DFT results

Formula, Symmetry, Functional, Theoretical direct band gap [eV], observed
In4GaAs5, I-4, PBE0, 1.075, "In0.8Ga0.2As (alloy, zinc blende, F-43m): band gap = 0.56 eV (film, 77 K, photoluminescence)"